r2SCAN predicts that trigonal ordered K0.5Na0.5Br (P-3m1) has a calculated band gap of 4.90 eV.
LDA gives hexagonal MoPtS4 (P-6m2) a density of states within about 0.2 eV of the Fermi level of 0.541 states/eV per atom.
PBE gives Pb2ZrTiO6 (Pmm2) a formation energy of -2.41 eV/atom.
GLLB-SC predicts that monoclinic PbSnCl4 (C2/m) has a mean electron effective mass of 0.85 m_e.
PET-OMat-S (machine-learned potential) predicts that tetragonal Pd2InSb (P4/mmm) has a bulk modulus of 104 GPa.
vdW-DF-cx gives monoclinic AuCu3Sn4 (P2/m) (ε_[100] = -1.5%, uniaxial) (remark: doubtful: the k-mesh, or the interpolation on it, may be too coarse) a density of states within about 0.2 eV of the Fermi level of 0.324 states/eV per atom.
PBE predicts that cubic Na2YAuCl6 (Fm-3m) (6 GPa) has a calculated band gap of 1.68 eV.
PW91 predicts that La2Co2AlAs (P4mm) (remark: doubtful: it includes the strain energy of another functional's geometry) has a formation energy of -0.55 eV/atom.
r2SCAN+rVV10 predicts that a 2D form of VWSe4 has a density of states within about 0.2 eV of the Fermi level of 0.300 states/eV per atom, a spin polarisation near the Fermi level of -34.46 % and a largest spin moment on one atom of 0.879 μB.
PET-OMAD-S (machine-learned potential) gives a 2D form of MoSSe (under an in-plane biaxial strain of +1%) a lowest optical phonon at the zone centre (negative if imaginary) of 201.1 cm⁻¹.
PBEsol predicts that rhombohedral potassium niobate (ε_[11-20] = +2%, uniaxial) has an energy relative to the unstrained cell of 1.942 meV/atom and a uniaxial stress, positive in tension of 2.976 GPa.
PBEsol predicts that tetragonal V2FeAu (P4/mmm) (12 GPa) (remark: doubtful) has a net magnetic moment of 0.15 μB/atom.
SevenNet-0 (machine-learned potential) predicts that orthorhombic ordered Hf0.5Ti0.5Si (Pmn21) (uniaxially strained by +2% along [100], zero transverse strain) has an energy relative to the unstrained cell of 4.260 meV/atom and a uniaxial stress, positive in tension of 4.168 GPa.
PBEsol+D3(BJ) predicts that zinc-blende GaP (F-43m) (remark: without LO-TO splitting) has a highest zone-center phonon frequency of 376 cm-1. In the lab, GaP (F-43m) shows a highest zone-centre phonon of 366 cm⁻¹ (300 K, infrared reflectivity).
PBEsol predicts that tetragonal CrTaO4 (chromium tantalate) (I41md) (AFM, alternating (001) planes) has a net magnetic moment of 0.00 μB/atom.
PBEsol predicts that monoclinic AgIn (Pm) ((001) biaxial strain, ε = +1.6%) (remark: doubtful: this method may have relaxed the cell to another structure than the given one) has a density of states within about 0.2 eV of the Fermi level of 0.306 states/eV per atom.
r2SCAN predicts that orthorhombic HfTi2VSi4 (Pmm2) (4 GPa) has a lattice constant a of 3.552 Å, a lattice constant b of 7.351 Å, a lattice constant c of 4.514 Å, a density of 6.164 g/cm³, a mean distance to the nearest neighbour of 2.544 Å and a shortest distance from Ti to its first shell of neighbours of 2.496 Å.
PBE predicts that CsCl-type SiRu (with the lattice vectors of AlRu) has a calculated band gap of 0.00 eV. Experimentally, unstrained SiRu (P213) has a band gap of 0.26 eV (electrical transport).
PBEsol+U gives Li2TiWO6 (R3) (-2.25% uniaxial strain along [0001], other dimensions held) a calculated smallest direct gap of 2.979 eV.
MS2 gives rhombohedral ordered InP0.5As0.5 (R3m) a volume of 27.0 Å³/atom.
PBE predicts that rhombohedral CdMgC2S6 (R-3) ((0001) biaxial strain, ε = -0.5%) has a mean electron effective mass of 0.50 m_e.
PET-OMAD-S+D3(BJ) (machine-learned potential) predicts that monoclinic CaMgCl4 (C2/m) (remark: without LO-TO splitting) has a highest zone-center phonon frequency of 322 cm-1.
LDA gives rhombohedral ordered Sn0.25Si0.75 (R3m) ((0001) biaxial strain, ε = +4.5%) a calculated band gap of 0.00 eV.
AM05 gives hexagonal Ca3FeN3 (P63/m) ((0001) plane strained biaxially by +1%, remaining dimensions unchanged) a net magnetic moment of 0.00 μB/atom.